Simulation summary

Task: estimate the r²SCAN+D3(BJ) result for ZnIn$_{2}$Se$_{4}$ (No. 160).
Answer: min. optical phonon freq. at Γ (imag. as negative) 25.99 1/cm

Q: What does rVV10 give for AgBS2 (C2/c) (-3% biaxial strain in the (001) plane)?
A: The ΔE vs. the undeformed cell is 10.41 meV per atom and the direction-averaged in-plane stress σ$_{ip}$ (positive for tension) is -2.886 GPa.

Task: estimate the mBEEF result for CaMg$_{5}$Sb$_{4}$ (No. 164).
Answer: formation energy from the elements -0.58 eV/atom

Q: What does PBEsol give for YSAt (No. 11)?
A: The mean atomic volume is 35.3 Å³/atom.

Q: What does HSE06 give for MgPt$_{2}$In (No. 123) (remark: doubtful)?
A: The avg. Fermi velocity v$_{F}$ is 10.70 10⁵ m/s.

Task: estimate the HSE12s result for Sn$_{3}$Si$_{2}$ (No. 44) (-1% uniaxial strain along [010]).
Answer: mean atomic volume 28.3 Å³/atom

Task: estimate the r²SCAN+D3(BJ)-ATM result for Fr$_{2}$NbSeBr$_{5}$ (No. 107).
Answer: formation energy from the elements -1.64 eV/atom

Task: estimate the vdW-DF-C09 result for TiPt$_{5}$ (No. 65).
Answer: density of states N(E) averaged over approximately E$_{F}$ ± 0.2 eV 0.813 states/eV per atom

Task: estimate the HSE06 result for Zn₆SeSTe₄ (I222, #23) (ε_biax = -2.4% in the (010) plane) (remark: without LO-TO splitting).
Answer: highest Γ-point phonon frequency 275 1/cm

Q: What does sX-LDA give for CdZn2HgSeTe3 (Cm) (+1% biaxial strain in the (001) plane)?
A: The calculated E$_{g}$ (direct) is 0.922 eV.

Q: What does BEEF-vdW give for CsMgAs (No. 129)?
A: The electron effective mass is 0.15 m_0.

Task: estimate the rev-vdW-DF2 result for Pb$_{2}$SnSe$_{2}$Te (No. 164) (+4.5% biaxial strain in the (10-10) plane).
Answer: min. optical phonon freq. at Γ (imag. as negative) -59.90 1/cm

Q: What does HSE06 give for alpha-GeSe (No. 62) (-0.5% biaxial strain in the (001) plane)?
A: The calculated VBM–CBM gap is 1.40 eV.
Experiment gives unstrained GeSe (Pnma) a band gap of 1.0 eV (single crystal, optical absorption).

Task: estimate the r²SCAN result for K₄SeSO₆ (P3m1, #156) (ε_biax = -1% in the (0001) plane) (remark: without LO-TO splitting).
Answer: highest Γ-point phonon frequency 968 1/cm

Q: What does BEEF-vdW give for IrRh (No. 59) (remark: doubtful)?
A: The avg. Fermi velocity v$_{F}$ is 4.413 10⁵ m/s.

Q: What does HSE06 give for In$_{2}$GaP$_{2}$As (No. 156)?
A: The calculated VBM–CBM gap is 0.80 eV.

Q: What does r²SCAN give for Hf$_{2}$SiC (No. 194) (on the lattice of Hf2SiN)?
A: The avg. NN distance r$_{NN}$ is 2.373 Å and the average nearest-neighbor distance at the 6-coordinate C site is 2.245 Å.

Q: What does r²SCAN give for Ca$_{2}$PdSe (No. 166) (remark: without LO-TO splitting)?
A: The highest Γ-point phonon frequency is 247 1/cm.

Q: What does HSE06 give for CaAu$_{2}$AgZn$_{2}$ (No. 164) (-2% biaxial strain in the (0001) plane)?
A: The min. optical phonon freq. at Γ (imag. as negative) is 59.99 1/cm.

Q: What does PBEsol+SOC give for NaMnCl$_{3}$ (No. 148)?
A: The magnetization M is 1.00 Bohr magnetons per atom.

Task: estimate the HSE06 result for NaAuO$_{2}$ (No. 12).
Answer: calculated E$_{g}$ (direct) 3.378 eV

Task: estimate the PET-MAD-S 1.6+D3(BJ) (machine-learned potential) result for Cs2SrPb2Se2S2 (C2/m).
Answer: VRH shear modulus G 11.80 GPa, Hill Young's modulus E$_{H}$ 29.73 GPa, polycrystalline Poisson's ratio ν (Hill average) 0.260, polycrystalline longitudinal sound velocity 2.611 km/s, transverse acoustic velocity v$_{T}$ in polycrystalline form 1.488 km/s and elastic-constant Debye temperature T$_{D}$ 151.6 K

Q: What does LDA give for BeLiVO$_{4}$ (No. 82)?
A: The mean atomic volume is 10.5 Å³/atom.

Task: estimate the MACE-MPA-0 (machine-learned potential) result for AlNbO4 (I41md) (+0.75% shear strain between [001] and [100]).
Answer: min. optical phonon freq. at Γ (imag. as negative) 114.9 1/cm

Task: estimate the PBEsol result for LuCu$_{2}$O$_{4}$ (No. 88).
Answer: calculated VBM–CBM gap 0.00 eV

Q: What does PBEsol give for CdNiC2O6 (R-3)?
A: The compression modulus is 122 GPa.

Task: estimate the r²SCAN result for CsCl-type RuSi (No. 221).
Answer: compression modulus 283 GPa

Q: What does PBEsol give for ScFeB$_{2}$O$_{6}$ (No. 148) (remark: not the ground state)?
A: The compression modulus is 178 GPa.

Q: What does r²SCAN give for Sr2NiCu (R3m)?
A: The basal-plane resistivity due to electron-phonon scattering at 300 K is 10.52 μΩ-cm, the phonon-limited electrical resistivity ρ$_{c}$ at 300 K is 13.95 μΩ-cm, the λ$_{ep}$ is 0.166 and the electron mean free path (EMFP) at 300 K is 15.61 nm.

Task: estimate the r²SCAN+rVV10 result for Au$_{2}$CrO$_{2}$ (No. 164) (-0.5% biaxial strain in the (0001) plane) (remark: doubtful).
Answer: density of states N(E) averaged over approximately E$_{F}$ ± 0.2 eV 0.369 states/eV per atom

Task: estimate the rVV10 result for TiPtS$_{3}$Te (No. 156).
Answer: min. optical phonon freq. at Γ (imag. as negative) 33.09 1/cm

Task: estimate the PBEsol result for Ag$_{2}$CuGaF$_{6}$ (No. 12).
Answer: mean atomic volume 13.5 Å³/atom